{"compound": "ZrNbSe₂Te₂", "space_group": "P-3m1, #164", "system": "on the lattice of ZrTiSe2Te2", "method": "OFR2", "density of states within about 0.2 eV of the Fermi energy [states/eV per atom]": 0.630}
{"compound": "ZrCo₅", "space_group": "Cmmm, #65", "method": "PBEsol+DMFT", "largest local d moment surviving at long times in the paramagnet [μ_B]": 0.605, "instantaneous d-shell moment (maximum over sites) [μ_B]": 1.548, "m*/m_band": 1.891}
{"compound": "V₃Cr₄", "space_group": "R-3, #148", "system": "at 7.5 GPa", "method": "LDA", "density of states within about 0.4 eV of the Fermi energy [states/eV per atom]": 0.832}
{"compound": "Ba₂CdAs₂", "space_group": "Ibam, #72", "system": "on the lattice of Ba2MgAs2", "method": "WC", "computed direct gap Eg,dir [eV]": 0.904}
{"compound": "Ge₄SiC", "space_group": "P3m1, #156", "system": "-2% biaxial strain in the (0001) plane", "method": "PBEsol", "density of states within about 0.2 eV of the Fermi energy [states/eV per atom]": 0.217, "strain energy [meV per atom]": 8.510, "⟨σ∥⟩ (tension positive) [GPa]": -3.386}
{"compound": "C3H3N3S3", "space_group": "P-1", "method": "LDA", "volume [Å^3/atom]": 12.0, "lab value": "volume = 13.54 Å³/atom (173 K, diffraction)"}
{"compound": "Mg₂CdI₆", "space_group": "C2/m, #12", "method": "DSH", "computed energy band gap [eV]": 4.53}
{"compound": "half-Heusler YNiBi", "system": "+2% biaxial strain in the (001) plane", "method": "PBEsol", "lowest optical-branch frequency at the BZ center (negative for an imaginary mode) [cm^-1]": 137.3}